With PBE, we obtain for ordered Hf0.5Zr0.25Ti0.25O2 (space group Pmm2) (-1.5% uniaxial strain along [100]) a lattice constant a of 3.906 Å, a lattice constant b of 3.971 Å, a lattice constant c of 10.51 Å, a density of 6.357 g/cm³, a mean distance to the nearest neighbour of 2.020 Å and a shortest distance from Hf to its first shell of neighbours of 2.027 Å.
Calculations on ordered InTe0.5S0.5 (space group P4/mmm) with PBEsol yield a lattice constant a of 4.185 Å, a lattice constant c of 5.889 Å, a density of 6.267 g/cm³ and a mean distance to the nearest neighbour of 2.945 Å.
Calculations on Au3InBi (space group P2/m) with PBEsol yield a lattice constant a of 6.014 Å, a lattice constant b of 4.759 Å, a lattice constant c of 7.800 Å, a density of 13.62 g/cm³, a mean distance to the nearest neighbour of 2.785 Å and a β of the conventional cell of 91.82 °.
With PBE+U, we obtain for Eu3PtPd6B2 (space group R-3m) a lattice constant a of 5.613 Å and a lattice constant c of 23.29 Å.
With PBEsol, we obtain for a sheet of CrSbS3 a lattice constant a of 3.724 Å, a mean distance to the nearest neighbour of 2.393 Å, a height between the outermost atoms of 6.231 Å, a shortest distance from S to its first shell of neighbours of 2.208 Å and a longest distance from S to its first shell of neighbours of 2.625 Å.
Calculations on ScInSe3 (space group I-4m2) with PBEsol yield a lattice constant a of 3.869 Å, a lattice constant c of 17.24 Å, a density of 5.105 g/cm³, a mean distance to the nearest neighbour of 2.606 Å, a shortest distance from In to its first shell of neighbours of 2.546 Å and a longest distance from In to its first shell of neighbours of 2.546 Å.
With r2SCAN, we obtain for the hafnium niobium oxide HfNb3O8 (space group Pmmm) a lattice constant a of 3.020 Å, a lattice constant b of 6.865 Å, a lattice constant c of 6.941 Å, a density of 6.752 g/cm³, a mean distance to the nearest neighbour of 2.031 Å and a shortest distance from Hf to its first shell of neighbours of 2.054 Å.
Calculations on the copper iron vanadium oxide Cu3Fe2VO6 (space group P-3m1) with PBE+U yield a lattice constant a of 3.086 Å and a lattice constant c of 17.27 Å.
Calculations on ordered GaTe0.6S0.4 (space group I4/mmm) with PBE+D3(BJ) yield a lattice constant a of 3.967 Å, a lattice constant c of 28.35 Å, a density of 5.923 g/cm³, a mean distance to the nearest neighbour of 2.652 Å, a shortest distance from Te to its first shell of neighbours of 2.805 Å and a longest distance from Te to its first shell of neighbours of 2.849 Å.
With LDA, we obtain for sinoite (disilicon dinitride oxide) (-1.2% uniaxial strain along [100]) a lattice constant a of 8.780 Å, a lattice constant b of 5.515 Å, a lattice constant c of 4.851 Å, a density of 2.833 g/cm³, a mean distance to the nearest neighbour of 1.659 Å and a shortest distance from Si to its first shell of neighbours of 1.621 Å. Experimentally, Si2N2O (Cmc21) has a = 8.891, b = 5.478, c = 4.83 Å (diffraction, on the paper's own axes). Experimentally, unstrained Si2N2O (sinoite, Cmc21) has a density of 2.84 g/cm³ (calculated from X-ray cell).
With r2SCAN, we obtain for the lead scandium titanium oxide PbSc2TiO6 (space group R32) (at 9 GPa) a lattice constant a of 5.510 Å, a lattice constant c of 13.71 Å, a density of 6.092 g/cm³, a mean distance to the nearest neighbour of 1.959 Å, a shortest distance from O to its first shell of neighbours of 1.827 Å and a longest distance from O to its first shell of neighbours of 1.988 Å.
With PBE+U, we obtain for the manganese iron vanadium oxide MnFeV2O6 (space group R3) a lattice constant a of 5.164 Å and a lattice constant c of 14.00 Å.
With PBE, we obtain for WO3 (space group Pbca) (+1% uniaxial strain along [001]) a lattice constant a of 7.551 Å, a lattice constant b of 7.801 Å, a lattice constant c of 7.794 Å, a density of 6.708 g/cm³, a mean distance to the nearest neighbour of 1.817 Å and a shortest distance from O to its first shell of neighbours of 1.795 Å. In the lab, unstrained WO3 (P21/c) shows a density of 7.16 g/cm³.
Calculations on a free-standing 2D crystal of SnSSe with r2SCAN yield a lattice constant a of 3.757 Å, a lattice constant b of 6.491 Å, a mean distance to the nearest neighbour of 2.619 Å and a height between the outermost atoms of 3.196 Å.
Calculations on the rubidium lanthanum chromium oxide RbLaCrO4 (space group Pbcm) with PBE+U yield a lattice constant a of 13.48 Å, a lattice constant b of 5.546 Å and a lattice constant c of 5.563 Å.
Calculations on In3Ga2Sb5 (space group R3m) (-3% biaxial strain in the (0001) plane) with PBEsol yield a lattice constant a of 4.364 Å, a lattice constant c of 56.16 Å, a density of 5.877 g/cm³, a mean distance to the nearest neighbour of 2.689 Å, a shortest distance from Sb to its first shell of neighbours of 2.640 Å and a longest distance from Sb to its first shell of neighbours of 2.812 Å.